Pb₅S₃Te₂ (#139), +1.5% biaxial strain parallel to (110) by DFT (LDA) → volume 29.0 Å³ per atom
B3 beryllium selenide by revPBE → volume 17.5 Å³ per atom
Hf₃Ti₅Si₈ (#6) by DFT-PBE → volume 15.9 Å³ per atom
Hf2VCN2 (Imm2) by PET-OMAD-S (machine-learned potential) (remark: not the ground state) → volume 10.7 Å³ per atom
PdNi₃Si₄ (#6), -1.2% strain applied along the [001] axis by DFT-r2SCAN → volume 12.6 Å³ per atom
B20 cobalt monosilicide by DFT-PBEsol → volume 10.6 Å³ per atom
Pb2ZrGeN4 (Cm), at 15 GPa by DFT-PBEsol → volume 14.2 Å³ per atom
W₂SeTe₃ (#156) by rev-vdW-DF2 → volume 24.2 Å³ per atom
Mn5Pt2Pd3 (P2/m) by SevenNet-0 (machine-learned potential) → volume 15.2 Å³ per atom
CsKGe₂Cl₆ (#123), under an applied pressure of 1.5 GPa by MACE-MPA-0 (machine-learned potential) → volume 28.5 Å³ per atom
barium monoferrite (BaFe₂S₄), +1% strain applied along the [100] axis by DFT-PBE → volume 22.5 Å³ per atom
Cs₂IrCl₃I₃ (#160) by DFT-PBE → volume 39.4 Å³ per atom
copper(II) telluride (#216) by DFT-PBEsol → volume 24.2 Å³ per atom [measured: CuTe (Pmmn): volume 22.45 Å³/atom (diffraction)]
Li₁₆Ta₂N₈O (#148) by DFT-PBE → volume 9.7 Å³ per atom
Zn₃CdF₈ (#221) by PET-MAD-S 1.6 (machine-learned potential) → volume 11.0 Å³ per atom
LiAlSn₂P₄ (#82) by PBE+D3(BJ) → volume 22.6 Å³ per atom
GeSi₅N₈ (#82) by DFT-PBEsol → volume 9.9 Å³ per atom
AgCuTl₂S₄ (#82) by MACE-MPA-0 (machine-learned potential) → volume 24.6 Å³ per atom
W₃MoO₁₂ (#38), +2.4% strain applied along the [010] axis by DFT-PBE → volume 14.4 Å³ per atom
CdZnTe2 (R3m) by bond-order (force field) → volume 30.7 Å³ per atom
Hf₅CuSn₃ (#193), -1% biaxial strain parallel to (0001) by DFT-PBEsol → volume 19.6 Å³ per atom
Mg₂Be₂TeSe₃ (#160) by PET-OMat-S (machine-learned potential) → volume 23.5 Å³ per atom
Sr2ZnWO6 (P21/c), +2% biaxial strain in the (001) plane by DFT (LDA) → volume 12.3 Å³ per atom [measured: unstrained Sr2ZnWO6 (P21/c): volume 12.52 Å³/atom (diffraction)]
SnGe2Si5 (P3m1), -1.6% biaxial strain in the (0001) plane by GFN1-xTB (tight binding) → volume 23.0 Å³ per atom
ZrTi₄N₅ (#12), -1% strain applied along the [010] axis by DFT-PBEsol → volume 9.8 Å³ per atom
Zn₃S₂Se (#156), +2.4% biaxial strain parallel to (0001) by MACE-MPA-0 (machine-learned potential) → volume 22.1 Å³ per atom
TiIrNi₂Si₄ (#6) by PW91 → volume 13.2 Å³ per atom
InGa₅P₃As₃ (#8), -2.25% biaxial strain parallel to (001) by GFN1-xTB (tight binding) → volume 22.8 Å³ per atom
Fe₂Ni₃ (#166) by DFT-PBEsol → volume 10.7 Å³ per atom
KScTi₂O₆ (#38) by DFT-r2SCAN → volume 11.8 Å³ per atom
PdCd₃ (#221), +1.5% strain applied along the [001] axis by DFT-PBEsol → volume 18.0 Å³ per atom
niobium oxide diiodide (#5), -1% strain applied along the [001] axis by r²SCAN+rVV10 → volume 27.0 Å³ per atom